Compound & Symmetry & Case & Method & Calculated bandgap energy [eV] & experiment \\
\hline
CdHg₄S₄Se & R3m & - & EV93 & 0.19 & - \\
beta-divanadium pentoxide & - & +2.4% [100] uniaxial strain & HSE06+D3(BJ) & 3.10 & unstrained V2O5 (layered bulk V2O5, Pmmn): optical gap 2.35 eV (optical measurement from earlier literature) \\
H₄SnP₂F₂ & C2/m & - & vdW-DF3-opt2 & 1.04 & - \\
NbGe & P6₃/mmc & cell parameters taken from HfGe & HSE06 & 0.00 & - \\
Ba5Se4Te & Immm & - & LDA & 1.58 & - \\
Lu₂BiPO₆ & R3m & - & HSE06 & 4.10 & - \\
B₅P₂AsBi₂ & C2 & - & LC-ωPBE & 5.69 & - \\
WRu2Si & P4/mmm & - & rev-vdW-DF2 & 0.00 & - \\
ordered HgSe₀.₈Te₀.₂ & R3̄m & - & HISS & 0.00 & - \\
Ga₂IClBr₄ & P1 & - & r2SCANh+SOC & 2.88 & - \\
In₃Al₂PSb₄ & R3m & (0001) biaxial strain, ε = +3% & PBE0 & 0.65 & - \\
NaYRuH₆ & F4̄3m & - & B3LYP & 4.36 & - \\
barium triselenide (BaSe₃) & P4̄2₁m & - & r2SCAN+rVV10 & 1.32 & band gap 1.6 eV (powder, optical absorption edge) \\
Ga₂PbBr₆ & R3 & - & r2SCANh & 3.49 & - \\
defect chalcopyrite manganese gallium sulfide & - & (001) biaxial strain, ε = -1.5% & HSE06 & 3.25 & unstrained MnGa2S4 (I-4): band gap 3.47 eV (single crystal, in the basal plane, spectroscopic ellipsometry) \\
MgPd₂As & Fm3̄m & cell parameters taken from MgPd₂Sb & LDA & 0.00 & - \\
Li₂CsI₃ & P4̄m2 & at 4 GPa & r2SCAN+D4 & 4.49 & - \\
GeSiC2 & P-4m2 & +2.4% biaxial strain in the (001) plane, other dimensions held & r2SCAN+D3(BJ) & 1.95 & - \\
SrSiN₂ & I4̄2d & cell parameters taken from SrGeN₂ & LDA & 3.02 & unstrained SrSiN2 (P21/c): band gap 4.2 eV (powder, diffuse reflectance) \\
Y₄Sc₂WO₁₂ & P1 & - & r2SCAN & 3.68 & - \\
Pt3Rh & P-6m2 & - & PBEsol+DMFT & 0.00 & - \\
Nb₆VAl & Pm3̄ & - & HSE06 & 0.00 & - \\
CuCd₂GaTe₄ & I4̄ & - & r2SCAN & 0.73 & - \\
β-gallium monosulfide & P6₃/mmc & +1% [112̄0] uniaxial strain & HSE06+D3 & 2.46 & unstrained GaS (P63/mmc): band gap 2.55 eV (derivative of transmittance and reflectance spectra) \\
MgCd₃S₂Se₂ & R3m & (0001) biaxial strain, ε = +2% & HSE06 & 1.06 & - \\
Zn4SeTe3 & Amm2 & - & HSE06 & 1.69 & - \\
Sc2CoIn & P4/mmm & -1.5% biaxial strain in the (100) plane & HSE06 & 0.00 & - \\
Ti₃Nb₃Al₂C₄ & P3̄m1 & - & optB88-vdW & 0.00 & - \\
KPbSeI & R3m & - & HSE06 & 2.79 & - \\
VSnS₂Se₂ & P3̄m1 & (0001) biaxial strain, ε = -2% & optB86b-vdW+SOC & 0.00 & - \\
delafossite CuGaO2 & R-3m & - & LDA & 1.16 & band gap 2.55 eV (powder, optical absorption) \\
Hf₂TaSe₄Te₂ & P3m1 & uniaxial [11̄00] strain of +1%, laterally clamped & rVV10 & 0.00 & - \\